How well do first-principles methods describe K2Zn5As4 (Cmcm)?

### Volume
| source | value | notes |
|---|---|---|
| lab | 21.57 Å³/atom | 173 K, diffraction |
| r2SCAN+rVV10 | 21.11 Å³/atom | calculated |
| r2SCAN | 21.47 Å³/atom | calculated |